Computed values

## Fe1 Nb1 O2 Se2 (P2/m), antiferromagnetic order between adjacent (010) planes
rev-vdW-DF2 results
maximum local spin moment: 3.228 μB
total energy with respect to the ferromagnetically initialised solution: -2.52 meV per Fe atom

## C1 Cr4 N3 (Cmmm)
LDA results
net magnetization: 0.61 μ_B/atom

## w-BN
LDA results
remark: without LO-TO splitting
maximum zone-center phonon frequency (no LO-TO splitting): 1135 cm⁻¹
measured: BN (hexagonal, AA' stacking, P63/mmc): highest zone-centre phonon 1366 cm⁻¹ (Raman spectroscopy)

## S1 Se5 Sn3 (P3m1), -4.5% [0001] uniaxial strain, lateral dimensions fixed
r²SCAN+rVV10 results
computed minimum direct energy gap: 0.999 eV
measured: unstrained S1 Se5 Sn3 (alloy, P-3m1): optical gap 1.41 eV (300 K, piezoreflectance)

## Pt3 S1 Se4 Te1, nanosheet, uniaxial Δa/a$_{0}$ = +1.6%, with a the shortest lattice vector
HSE06@PBE results
computed band gap: 1.74 eV

## Ga2 In1 P3 (Cmc2$_{1}$), uniaxial strain ε = +2% along [100]
PBE results
unit cell dimension a: 4.057 angstrom
length of lattice vector b: 20.63 angstrom
lattice parameter c: 6.546 angstrom
mass per unit volume: 4.210 g/cm³
mean nearest-neighbour (NN) spacing: 2.415 angstrom
minimum first-shell distance around Ga: 2.377 angstrom

## La4 O9 Y2 (R3)
MACE-MPA-0 (machine-learned potential) results
volume: 15.7 A^3/atom

## Al5 Ga1 N6 (Pm)
PBEsol results
volume: 10.6 A^3/atom

## Fe1 Ge2 Se1 Te2 (P3m1)
LDA results
remark: not the ground state; doubtful
volume: 20.7 A^3/atom

## ordered CdS$_{0.625}$Se$_{0.375}$ (Pm)
HSE06@PBE results
computed band gap: 1.78 eV

## W3Mo2Si10 (C2/m)
PET-OMAD-S (machine-learned potential) results
volume: 13.3 A^3/atom

## Ca1 Sb2 Si2 Zr1 (Imm2)
PET-MAD-S 1.6 (machine-learned potential) results
remark: without LO-TO splitting
maximum zone-center phonon frequency (no LO-TO splitting): 314 cm⁻¹